compound  symmetry  case  method  result  observed
monoclinic TaTe2 (tantalum ditelluride)  C2/m  -  r²SCAN+rVV10  formation energy -0.41 eV/atom  -
B20 RhGe  P213  -  GGA-PBE  formation energy -0.50 eV/atom  RhGe (Pnma): formation enthalpy -113.8 kJ/mol (direct synthesis calorimetry)
tetragonal ClF2K  P4/mmm  -  HSE06  calculated band gap 4.20 eV  -
orthorhombic SrNiO3 (strontium nickelate)  Pnma  -  HSE06  calculated least direct gap 3.34 eV  -
monoclinic Bi2Fr4SnTe  Cm  -  r²SCAN+rVV10  volume 58.4 Å³/atom  -
rhombohedral LiNiO6Sr2  R-3m  -  r²SCAN+U  formation energy -1.72 eV/atom  -
rhombohedral MgNiO2  R-3m  -  r²SCAN  volume 9.2 Å³/atom  -
tetragonal FeSbTi  P4/nmm  element: Fe  PBEsol, harmonic  lowest optical phonon at Γ (negative if imaginary) by PBEsol 94 cm⁻¹; highest phonon at Γ without the LO shift by PBEsol 265 cm⁻¹; lowest phonon among the waves that double the cell (negative if imaginary) by PBEsol 37 cm⁻¹; most imaginary phonon (negative, or 0 if there is none) by PBEsol 0 cm⁻¹; top of the phonon spectrum by PBEsol 284 cm⁻¹; mean phonon frequency by PBEsol 182 cm⁻¹  -
monoclinic AsK2PtSb  P21  -  HSE06  calculated band gap 1.02 eV  -
orthorhombic Ag2BaInPd2  Cmmm  -  r²SCAN  magnetic moment 0.00 μB/atom  -
B2 LiTl  -  -  the RPA on formation and cohesion (on PBEsol's orbitals)  formation energy by the RPA -0.22 eV per atom; cohesive energy by the RPA 2.02 eV per atom  formation enthalpy -53.6 kJ/mol (β-brass type, 298 K)
monoclinic Mg2N3Ta  C2/m  -  r²SCAN  calculated band gap 1.54 eV  -